Relaxed structures from a DFT study of GaP (F-43m) with Be on 6.25% of the Ga sites (1.5×10²¹ cm⁻³); periodic array of neutral dopants, at the undoped r2SCAN lattice

They can include metastable forms, forms that only their symmetry keeps from distorting, and reference structures, such as a clean host or a free molecule. Many lattices were held, and may come from another functional.

A doped cell (BeGa15P16), relaxed in r2SCAN on the undoped crystal's lattice:
{"group": "I-43m", "cell": {"a": 10.904}, "sites": [["Be", "2a", 0, 0, 0], ["Ga", "6b", 0, 0, 0.5], ["Ga", "24g", 0.0019, 0.2471, 0.2471], ["P", "8c", 0.1175, 0.1175, 0.1175], ["P", "24g", 0.1252, 0.3743, 0.3743]]}
